PET-MAD-S 1.6 (machine-learned potential) predicts that Cu6ZnGa [P-6m2] has a volume per atom of 12.0 Å3/atom. HSE06 hybrid DFT predicts that CsRbH2Br4 [I422] has a volume per atom of 34.2 Å3/atom. TM gives Ti3W [Immm] a volume per atom of 16.6 Å3/atom. HSE06 hybrid DFT gives SrHfSb [I4/mmm] a volume per atom of 29.4 Å3/atom. DFT (PBEsol) gives LaCuN [P4/nmm] a volume per atom of 16.4 Å3/atom. HSE06 hybrid DFT gives BaPdO3 [P6_322] a volume per atom of 16.9 Å3/atom. r2SCAN+rVV10 gives MgSnBi2 [I-42d] a volume per atom of 37.1 Å3/atom. Experiment gives unstrained SrCO3 (Pnma) a volume of 12.95 Å³/atom (diffraction). DFT-LDA predicts that strontium carbonate [R3m] (+1.5% uniaxial strain parallel to [0001]) has a volume per atom of 12.1 Å3/atom. HSE06+D3(BJ) gives Hf3SSe2Te3 [P3m1] (biaxially strained by -4.5% in the (0001) plane) a volume per atom of 23.6 Å3/atom. PET-OMAD-S (machine-learned potential) gives WTaSi2 [P-6m2] a volume per atom of 15.1 Å3/atom. DFT (PBEsol) gives ordered InP0.5As0.5 [P3m1] a volume per atom of 26.7 Å3/atom. PET-OMAD-S+D3(BJ) (machine-learned potential) predicts that Al5NP4 [R3m] has a volume per atom of 17.9 Å3/atom. PET-OMat-S (machine-learned potential) predicts that BAl3P3Sb [Amm2] has a volume per atom of 20.4 Å3/atom. r2SCAN meta-GGA predicts that W3Mn [Cmmm] has a volume per atom of 15.2 Å3/atom. r2SCAN meta-GGA predicts that MgZnSi2Sb3P [P1] has a volume per atom of 26.3 Å3/atom. rev-vdW-DF2 gives Sr2Au3Sn [R-3m] a volume per atom of 24.1 Å3/atom.